Computed values

Zn3BeTe2S2 (C2) was studied in MACE-MPA-0 (machine-learned potential), where its compression modulus equals 57 GPa. CuPdSc2 (P4/mmm) was studied in DFT-PBEsol, where its formation energy from the elements equals -0.6 eV per atom. Within r²SCAN+D3(BJ)-ATM, Pd5TiSi4 (P4/mmm) is found to have an electronic DOS in a window of about ±0.2 eV centered on the Fermi energy of 0.476 states/eV per atom, a DOS spin polarization near EF of 2.75 % and a maximum local spin moment of 0.909 μB. Within DFT-PBEsol, SnCd4S3Se2 (Imm2) is found to have a compression modulus of 73 GPa. Ba3SSe2 (Immm) was studied in DFT-r2SCAN (remark: doubtful), where its conduction-band effective mass equals 0.43 m0. Within LAK, GaRh2CaSi (I4mm) (P = 15 GPa) is found to have a computed band gap of 0.0 eV. In2AlP2Sb (Cm) was studied in PET-OMat-S (machine-learned potential), where its G_Hill equals 28.63 GPa, its Hill-averaged Young's modulus equals 73.13 GPa, its Poisson's ratio (Hill) equals 0.277, its Vickers hardness (empirical model) equals 4.324 GPa, its longitudinal sound velocity vl (polycrystalline) equals 4.553 km/s and its polycrystalline transverse sound velocity equals 2.528 km/s. HgSe (R3m) was studied in Stillinger-Weber (force field) (remark: without LO-TO splitting), where its highest-frequency Γ mode without LO–TO splitting equals 216 cm^-1. As measured, HgSe (F-43m) has a highest zone-centre phonon of 132 cm⁻¹ (far-infrared reflectivity). Within DFT (LDA), Zn5CdMgSe7 (R3m) is found to have a conduction-band effective mass of 0.10 m0. Within SevenNet-l3i5 (machine-learned potential), ilmenite-type MnNaCl3 ((11-20) biaxial strain, ε = -1.5%) (remark: without LO-TO splitting) is found to have a highest-frequency Γ mode without LO–TO splitting of 241 cm^-1. CaMn2P2 (P-3m1) (+0.75% uniaxial strain along [0001]) was studied in r²SCAN+SOC, where its electronic DOS in a window of about ±0.2 eV centered on the Fermi energy equals 0.679 states/eV per atom, its maximum local spin moment equals 3.037 μB and its largest magnitude of the atomic orbital moment μL equals 0.005 μB. Experiment gives unstrained CaMn2P2 (P-3m1) an ordered moment of 4.2 μB (single crystal, for Mn, 6 K, single-crystal neutron diffraction). K2S2O5 (P21/m) (-0.75% biaxial strain in the (001) plane) was studied in DFT-PBEsol, where its atomic volume equals 18 Å³ per atom. Measurements on unstrained K2S2O5 (P21/m) find a volume of 17.50 Å³/atom (diffraction). TiBaP2 (C2/m) was studied in TM, where its atomic volume equals 22 Å³ per atom. Within DFT-r2SCAN, Pb3Zn3Se5Te (P3m1) is found to have a density ρ of 6.052 g/cm^3, an avg. NN distance rNN of 2.638 Å, a lattice parameter a of 4.114 Å, a c lattice constant of 25.09 Å and an average distance from the Pb site to its 4 nearest neighbors of 3.022 Å. Within DFT-HSE06, BaMgAl (I4/mmm) (+2% uniaxial strain along [110], other dimensions held) (remark: without LO-TO splitting) is found to have a highest-frequency Γ mode without LO–TO splitting of 278 cm^-1. ordered Mg0.2Zn0.8Se0.2Te0.8 (R3m) (P = 2 GPa) was studied in DFT-r2SCAN, where its lowest optical-branch frequency at the BZ center (negative for an imaginary mode) equals 26.43 cm^-1, its direction-averaged optical dielectric constant equals 6.976 and its static refractive index n(0) averaged over directions equals 2.641. Within DFT-PBEsol, MoWTiTa (F-43m) is found to have an atomic volume of 16 Å³ per atom. Within DFT-HSE06, Na3LiCl3Br (P4/mmm) (remark: doubtful: it includes the strain energy of another functional's geometry) is found to have a Li4Cl3Br–Na4Cl3Br mixing energy (Pm-3m endmembers as reference) of 20.67 meV atom⁻¹. Ni9InSb2 (P-3m1) was studied in DFT-PBEsol, where its compression modulus equals 191 GPa. Within DFT-PBEsol, TaAgO3 (R-3c) (remark: without LO-TO splitting) is found to have a highest-frequency Γ mode without LO–TO splitting of 901 cm^-1. Within DFT-PBEsol, PbKCsF6 (P3m1) is found to have a lowest optical-branch frequency at the BZ center (negative for an imaginary mode) of -37.71 cm^-1, a direction-averaged optical dielectric constant of 2.395, a static refractive index n(0) averaged over directions of 1.548 and a birefringence n∥ − n⊥ relative to the optic axis of -0.023. CoYLa (Immm) was studied in r²SCAN+rVV10, where its computed band gap equals 0.0 eV. Within PET-OMat-S+D3(BJ) (machine-learned potential), AgBS2 (I-42d) ((001) biaxial strain, ε = -2%) is found to have an atomic volume of 16 Å³ per atom. Within r²SCAN+D3(BJ), Ca4H6BrCl (C2/m) is found to have a direction-averaged optical dielectric constant of 4.326 and a static refractive index n(0) averaged over directions of 2.080.